Simulation summary

## WSeS (space group Cm)
vdW-DF-C09 results
computed Eg^dir: 1.200 eV
experiment: WSeS (alloy, P63/mmc): optical gap 1.77 eV (1 layer, micro-photoluminescence peak)

## MgS (space group F-43m)
HSE06@PBE results
computed Eg^dir: 4.460 eV